First-principles data

Crystal	Symmetry	Theory	Remark	Result	experiment
orthorhombic ScHfNi	Fmmm, #69	DFT (PBE)	-	ρ 8.50 g/cm3; ΔE vs. competing phases 60 meV atom⁻¹; atomization energy per atom 5.39 eV/atom; density of states at the Fermi energy 1.28 per eV per atom	-
orthorhombic CsAgF5	Ima2, #46	r2SCAN+rVV10	-	calculated E_g 1.38 eV	-
trigonal NaGeIO6	P312, #149	DFT (r2SCAN)	-	magnetization M 0.00 Bohr magnetons per atom	-
monoclinic Rb2Mn(SO4)F3	P2_1/c, #14	r2SCAN+U+rVV10	-	ρ 3.61 g/cm3; ΔE vs. competing phases -18 meV atom⁻¹	-
AlSe	P63/mmc	r2SCAN+rVV10	-	V/N 25.0 Å3/atom	-
Sr2FeMoO6	P21/c	r2SCAN+U	-	V/N 12.3 Å3/atom	Sr2FeMoO6 (I4/mmm): volume 12.28 Å³/atom (diffraction)
tetragonal ThB4	P4/mbm, #127	PBEsol, harmonic	-	softest optical mode frequency at q = 0 in GGA-PBEsol (negative if unstable) 98 cm^-1; highest Γ-point phonon frequency without LO-TO splitting (PBEsol) 1153 cm^-1; PBEsol-calculated frequency of the lowest-lying cell-doubling phonon (negative for an unstable mode) 83 cm^-1; largest imaginary phonon frequency from PBEsol (shown as negative, 0 if none) 0 cm^-1; highest phonon frequency calculated with PBEsol 1153 cm^-1; average phonon frequency (PBEsol) 526 cm^-1	-
triclinic Ga(SO4)F	P1, #1	r2SCAN+rVV10	-	compression modulus 53 GPa	-
tetragonal CsMn4AsS3	I4mm, #107	DFT (r2SCAN)	-	magnetization M 0.00 Bohr magnetons per atom	-
Ni4BeAl2Si3	P3m1	DFT (PBEsol)	-	V/N 12.1 Å3/atom	-
K4ZnSb2	R-3m	DFT (PBE)	-	enthalpy of formation -0.45 eV/atom	-
triclinic TaSBr3	P-1, #2	r2SCAN+rVV10	-	ρ 5.22 g/cm3; ΔE vs. competing phases 1 meV atom⁻¹; atomization energy per atom 4.23 eV/atom	-
Na2PdP2	Pbca	hybrid DFT (HSE06)	-	calculated smallest direct gap 0.89 eV	-
MnB2O4	C222	r2SCAN+U	-	enthalpy of formation -2.30 eV/atom	-
tetragonal NiPdS2	P4_2/m, #84	DFT (PBE)	-	enthalpy of formation -0.36 eV/atom	-
Y8As3I8	P2/m	r2SCAN+rVV10	the magnetic order is undecided	magnetization M 0.00 Bohr magnetons per atom	-
NaErO2	C2/c	DFT (r2SCAN)	-	enthalpy of formation -3.13 eV/atom	-
antiperovskite Mg3AsN	Pm-3m	r2SCAN+rVV10	-	calculated smallest direct gap 2.05 eV	-
orthorhombic MoSbCl8	Immm, #71	r2SCAN+U+rVV10	-	V/N 25.7 Å3/atom	-
trigonal LiLaAg2P2	P-3m1, #164	hybrid DFT (HSE06)	-	enthalpy of formation -0.82 eV/atom	-
trigonal Tl2HfI6	P-3, #147	r2SCAN+rVV10	-	V/N 40.2 Å3/atom	-
BaBe2Si2O7	Fmm2	hybrid DFT (HSE06)	-	calculated E_g 7.34 eV	-
alpha-BaZn2As2	Pnma, #62	hybrid DFT (HSE06)	-	calculated smallest direct gap 0.73 eV	-
orthorhombic CaFe6P4	Amm2, #38	DFT (r2SCAN)	-	magnetization M 0.53 Bohr magnetons per atom	-
monoclinic Ni2O(OH)3	Cm, #8	r2SCAN+rVV10	-	V/N 7.6 Å3/atom	-
Li11Mn2Rh4Ir3O20	P-1	r2SCAN+U	the magnetic order is undecided	largest atomic magnetic moment 3.42 Bohr magnetons; μ_0M 0.19 T; absolute spin polarisation at the Fermi level 97 %; energetic preference for ferromagnetism over the lowest-lying alternative ordering 1.2 meV per magnetic atom	-
hexagonal CaP	P-62m, #189	DFT (r2SCAN)	-	enthalpy of formation -1.28 eV/atom	-
Cu3BS3	C2221	hybrid DFT (HSE06)	-	V/N 14.4 Å3/atom	-
trigonal MgNi11H6	P-3m1, #164	DFT (PBE)	-	V/N 8.2 Å3/atom	-
monoclinic CN2S2Cl	P2_1/c, #14	r2SCAN+D4	-	ρ 2.09 g/cm3; ΔE vs. competing phases 267 meV atom⁻¹	-
monoclinic KPdIrF7	C2/c, #15	DFT (r2SCAN)	-	maximum altermagnetic splitting ΔE_max 0.17 eV; average AM spin splitting 0.029 eV; stabilization energy of the best altermagnetic state over the best non-altermagnetic state 3.9 meV per magnetic atom	-
trigonal FeSc2O4(OH)	P3m1, #156	r2SCAN+rVV10	-	enthalpy of formation -2.79 eV/atom	-